Simulation summary

We ran PBEsol on ordered W0.5Mo0.5N (Pmm2) and found that its lattice constant a is 2.846 Å, its lattice constant b is 2.852 Å, its lattice constant c is 4.939 Å, its density is 12.75 g/cm³, its mean distance to the nearest neighbour is 2.162 Å and its shortest distance from W to its first shell of neighbours is 2.148 Å.
When 24R-SiC (R3m) (-1.5% biaxial strain in the (0001) plane) is calculated with PBEsol, the lattice constant a is 3.035 Å, the lattice constant c is 60.64 Å, the density is 3.304 g/cm³, the mean distance to the nearest neighbour is 1.866 Å, the shortest distance from C to its first shell of neighbours is 1.865 Å and the longest distance from C to its first shell of neighbours is 1.890 Å. As measured, unstrained SiC (21R, R3m) has a = 3.08, c = 52.89 Å. As measured, unstrained SiC (phase not stated) has a density of 3200 kg/m³, or 3.2 g/cm³ (filament).
We ran PBE+D3(BJ) on Bi2Sb2Se3Te3 (Cm) (-3% biaxial strain in the (001) plane) and found that its lattice constant a is 19.11 Å, its lattice constant b is 4.072 Å, its lattice constant c is 7.468 Å, its density is 7.359 g/cm³, its mean distance to the nearest neighbour is 2.906 Å and its shortest distance from Bi to its first shell of neighbours is 2.921 Å.
We ran GFN1-xTB (tight binding) on ordered Ge0.875Si0.125 (C2/m) (+0.5% biaxial strain in the (001) plane) and found that its volume is 24.2 Å³ per atom.
When ordered Ga0.5Al0.5As (P3m1) is calculated with r2SCAN, the formation energy is -0.53 eV per atom.
We ran PBEsol on SrLa2P2Cl2 (Cc) and found that its lattice constant a is 9.107 Å, its lattice constant b is 12.62 Å, its lattice constant c is 7.448 Å, its density is 4.621 g/cm³, its mean distance to the nearest neighbour is 2.871 Å and its β of the conventional cell is 123.2 °.
When WMoO4 (P-6m2) is calculated with PBE, the computed band gap is 0.45 eV.
When ZrPtSe4 (P2/m) (at 3 GPa) is calculated with GFN1-xTB (tight binding) (remark: doubtful: it relaxed to a cell whose proportions differ from the given one's by over 8%), the volume is 20.3 Å³ per atom.
We ran PBE on a 2D sheet of In4Te2SeS (remark: doubtful) and found that its electron affinity is 4.30 eV.
When Pb2HfTiO6 (Fm-3m) is calculated with MACE-MPA-0 (machine-learned potential), the longitudinal speed of sound in a polycrystal is 5.019 km/s, the transverse speed of sound in a polycrystal is 2.151 km/s and the elastic Debye temperature is 304.5 K.
We ran LDA on a sheet of HfNbS4 (+1% biaxial strain in its plane) and found that its density of states within about 0.2 eV of the Fermi level is 0.394 states/eV per atom, its energy relative to the unstrained cell is 2.244 meV/atom and its mean in-plane stress, positive in tension is 1.065 N/m.
We ran PBEsol on MgGeO3 (R32) (remark: doubtful) and found that its hole mass (harmonic mean over directions) is 2.586 m_e.
When TaMoSe4 (P-3m1) is calculated with PBEsol (remark: doubtful: it includes the strain energy of another functional's geometry), the formation energy is -0.76 eV per atom.
We ran PBE on CaCeFe2O6 (R32) (at 2 GPa) and found that its density of states within about 0.2 eV of the Fermi level is 0.800 states/eV per atom, its spin polarisation near the Fermi level is -67.96 % and its largest spin moment on one atom is 2.493 μB.
When Y2ScGaO6 (R3) is calculated with r2SCAN, the formation energy is -3.36 eV per atom.
We ran rev-vdW-DF2 on Ta2O5 (C2/m) (+1.6% uniaxial strain along [010]) and found that its computed smallest direct gap is 3.304 eV. In the lab, unstrained Ta2O5 (Amm2) shows a band gap of 4.0 eV (powder, diffuse reflectance).